hafnium(IV) selenide, free-standing 2D crystal | DFT-HSE06 | electron affinity 4.79 eV
Nowotny–Juza lithium zinc nitride, (110) surface plane, 10.3 Å thick layer | DFT-PBEsol | electron affinity 3.11 eV
Mo2Te3S (space group #8), free-standing 2D crystal, 1L | rev-vdW-DF2 (remark: doubtful) | electron affinity 3.82 eV
1T-PtSe2 (space group P-3m1), sheet, 1 layer | DFT (LDA) | electron affinity 4.69 eV
Bi2SSe2 (space group #166), free-standing 2D crystal, 1L | DFT-HSE06 | electron affinity 4.87 eV
orthorhombic barium dichloride (space group #62), (010) surface plane, 9.3 Å thick layer | DFT-PBEsol | electron affinity 1.65 eV
zinc silicon nitride (space group #160), (11-20) surface plane, 9.2 Å thick layer | AM05 | electron affinity 4.17 eV
BaSnS2 (space group #14), (010) surface plane, 12.5 Å thick layer | HSE06@PBE | electron affinity 1.66 eV
wurtzite zinc monoxide (space group #186), (10-10) surface plane, 8.5 Å thick layer | DFT-PBE | electron affinity 4.75 eV [observed: electron affinity 4.6 eV ((10-10) face)]
MgHgZnTe3 (space group #156), (11-20) surface plane, 11.2 Å thick layer | DFT-HSE06 | electron affinity 3.67 eV
Al2InGa3Sb6 (space group #8), (010) surface plane, 13.1 Å thick layer | DFT-r2SCAN | electron affinity 3.98 eV
titanium(IV) oxide, thin (101)-oriented layer, thickness ~10 Å, Se replacing the outermost O atoms | DFT-PBEsol | electron affinity 5.50 eV
BiSb3S3Te3 (space group Cm), sheet, 1 layer | PBE+D3(BJ) (remark: doubtful) | electron affinity 4.95 eV
Mg5S3Te2 (space group #119), (100) surface plane, 4.3 Å thick layer | DFT-PBE | electron affinity 3.07 eV
Ge2STe (space group #8), (010) surface plane, 8.1 Å thick layer | DFT-PBE | electron affinity 4.00 eV
cobalt sulfoantimonide (space group #198), (001) surface plane, 8.8 Å thick layer | DFT-PBE | electron affinity 4.59 eV
chalcopyrite CGSe, (110) surface plane, 4.0 Å thick layer | DFT-PBE | electron affinity 3.77 eV [observed: CuGaSe2 (I-42d): electron affinity 4 eV]
silicon(IV) oxide, thin (100)-oriented layer, thickness ~8 Å, Se replacing the outermost O atoms | DFT-HSE06 | electron affinity 1.92 eV
B2NP (space group #160), (11-20) surface plane, 8.7 Å thick layer | vdW-DF | electron affinity 4.55 eV
Sc2F3Br3 (space group R3), sheet, 2 layers | PBE0+D3(BJ) (remark: doubtful) | electron affinity 2.05 eV
B2AsSb (space group R3m), (11-20) surface, 7.1 Å film | DFT-PBEsol | electron affinity 4.73 eV
TiSiC2 (space group #186), (11-20) surface plane, 8.1 Å thick layer | DFT (LDA) | electron affinity 3.99 eV
Cd2SeTe (space group #156), (11-20) surface plane, 4.5 Å thick layer | DFT-PBE | electron affinity 3.58 eV
PtS2 (space group P-3m1), sheet, 4 layers | DFT (LDA) | electron affinity 5.09 eV